Calculated properties

Q: What does PBEsol give for cubic perovskite O3PbSn (at 9 GPa) (remark: without LO-TO splitting)?
A: The highest-frequency Γ mode without LO–TO splitting is 751 cm⁻¹.

Q: What does PET-MAD-S 1.6 (machine-learned potential) give for B2 MgSc (space group Pm-3m) (+2% uniaxial strain along [110], other dimensions held) (remark: without LO-TO splitting)?
A: The highest-frequency Γ mode without LO–TO splitting is 277 cm⁻¹.

Task: estimate the PBE result for ordered Sn0.125Si0.375Ge0.5 (space group P-43m) (remark: without LO-TO splitting).
Answer: highest-frequency Γ mode without LO–TO splitting 373 cm⁻¹

Task: estimate the MACE-MPA-0 (machine-learned potential) result for NbO6Pb2Ru (space group I4/m) (remark: without LO-TO splitting).
Answer: highest-frequency Γ mode without LO–TO splitting 665 cm⁻¹

Task: estimate the PBEsol result for elpasolite AlF6K2Na (+1% (110) biaxial strain) (remark: without LO-TO splitting).
Answer: highest-frequency Γ mode without LO–TO splitting 581 cm⁻¹
As measured, unstrained AlF6K2Na (Fm-3m) has a highest zone-centre phonon of 590 cm⁻¹ (infrared band).

Task: estimate the PET-OMAD-S (machine-learned potential) result for TaWC2 (space group P4/mmm) (-0.75% biaxial strain in the (001) plane) (remark: without LO-TO splitting).
Answer: highest-frequency Γ mode without LO–TO splitting 606 cm⁻¹

Task: estimate the MACE-MPA-0 (machine-learned potential) result for Ag4Au (space group Ccce) (remark: without LO-TO splitting).
Answer: highest-frequency Γ mode without LO–TO splitting 153 cm⁻¹

Q: What does PBEsol give for a sheet of Ge2SSe (+4% uniaxial strain along a shortest lattice vector, other dimensions held) (remark: without LO-TO splitting)?
A: The highest-frequency Γ mode without LO–TO splitting is 321 cm⁻¹.